WNiO₄ (space group P2/c), -3.6% axial strain in the [001] direction by HSE06 -> total magnetic moment per atom 0.33 μB/atom
NiMn₂SSe₂ (space group P3m1) by LDA -> total magnetic moment per atom 1.25 μB/atom
Ti₂CoMgO₆ (space group R3), fixed MgMnTi₂O₆ cell by PBE -> total magnetic moment per atom 0.30 μB/atom
CaRu2SnO6 (space group R32) by revTPSS -> total magnetic moment per atom 0.25 μB/atom
α-Sr2CrO4 (space group I4/mmm), at 6 GPa by PBEsol -> total magnetic moment per atom 0.27 μB/atom
NaLi3V4O12 (space group C2) by r2SCAN -> total magnetic moment per atom 0.00 μB/atom
Co₃TaLi₄O₈ (space group R-3m) by PBEsol -> total magnetic moment per atom 0.62 μB/atom
MnMoGe2 (space group P21), -1% biaxial strain in the (001) plane by LDA -> total magnetic moment per atom 0.55 μB/atom
NiPt (space group R-3m) by LDA -> total magnetic moment per atom 0.42 μB/atom [observed: NiPt (disordered, Fm-3m): saturation moment per atom 0.25 μB (disordered, vibrating sample magnetometer)]
Cr₂PBr₂I (space group Pmm2), sheared by +1.5% between the [100] and [001] axes by rev-vdW-DF2 -> total magnetic moment per atom 1.00 μB/atom
half-Heusler MnIrSb, +2.4% axial strain in the [001] direction by PBEsol -> total magnetic moment per atom 1.01 μB/atom [observed: unstrained MnIrSb (C1_b half-Heusler, F-43m): saturation moment per atom 1.27 μB]
CrHf₄N₅ (space group I4/m), (001) in-plane biaxial strain of -3% by MS2 (remark: doubtful: the run may have ended in a false, metastable or unconverged electronic or spin state) -> total magnetic moment per atom 0.14 μB/atom
SnEuNSb (space group P3m1) by PBE -> total magnetic moment per atom 1.74 μB/atom
hcp Co (space group P6₃/mmc), (0001) in-plane biaxial strain of +1.6% by r2SCAN -> total magnetic moment per atom 1.76 μB/atom [observed: unstrained Co (P63/mmc): saturation moment per atom 1.74 μB]
Sn₁₅Gd₄Li (space group R-3m) by PBE+U -> total magnetic moment per atom 0.00 μB/atom
Cs2FeCoF6 (space group P-3m1) by PBE+U -> total magnetic moment per atom 0.70 μB/atom
FeLaCa₂O₆ (space group R-3), (0001) in-plane biaxial strain of -1.2% by PBE -> total magnetic moment per atom 0.30 μB/atom
L10 NiFe (space group P4/mmm), -4.5% biaxial strain in the (001) plane by PBEsol -> total magnetic moment per atom 1.46 μB/atom [observed: unstrained Fe0.5Ni0.5 (alloy, Fm-3m): saturation moment per atom 1.69 μB (experimental value quoted from Swartzendruber et al.)]
ErLiSe₂ (space group R-3m), (0001) in-plane biaxial strain of -1.2% by r2SCAN -> total magnetic moment per atom 0.75 μB/atom
VMoTe₄ (space group P-6m2) by LDA -> total magnetic moment per atom 0.12 μB/atom
HfCrC2 (space group P4/mmm) by PBE (remark: not the ground state; doubtful: the cell isn't fully relaxed) -> total magnetic moment per atom 0.00 μB/atom
NiBr₃ (space group R-3) by r2SCAN -> total magnetic moment per atom 0.25 μB/atom
InCo₃N (space group Pm-3m) by HSE06 -> total magnetic moment per atom 0.64 μB/atom
MgMn5O7F (space group R3m) by PBE+U -> total magnetic moment per atom 0.86 μB/atom
spinel Cr₂CuS₄ by PBE -> total magnetic moment per atom 0.72 μB/atom [observed: saturation moment per atom 0.71 μB (spinel, approximate value)]
Zn₆MnV (space group P4/mmm), (001) in-plane biaxial strain of -0.8% by AM05 (remark: doubtful) -> total magnetic moment per atom 0.20 μB/atom
Ni₈CoFe₂Mn (space group Pmm2), +1.2% axial strain in the [010] direction by PBE -> total magnetic moment per atom 1.30 μB/atom
SrEu3O4 (space group Pm-3m), on the lattice of BaEu3O4 by r2SCAN -> total magnetic moment per atom 2.62 μB/atom
Co₃Mn (space group P4/mmm) by PW91 -> total magnetic moment per atom 2.00 μB/atom [observed: Co0.75Mn0.25 (alloy, Fm-3m): saturation moment per atom 0.5 μB (magnetisation)]
alpha-VSO₅, FM by BLYP -> total magnetic moment per atom 0.14 μB/atom
SnVS₂Se₂, ultrathin sheet, uniaxial strain εyy = +1.5%, y in-plane and ⊥ shortest lattice vector by AM05 -> total magnetic moment per atom 0.13 μB/atom
Ni₂PtMn (space group R-3m) by PBEsol (remark: not the ground state) -> total magnetic moment per atom 1.02 μB/atom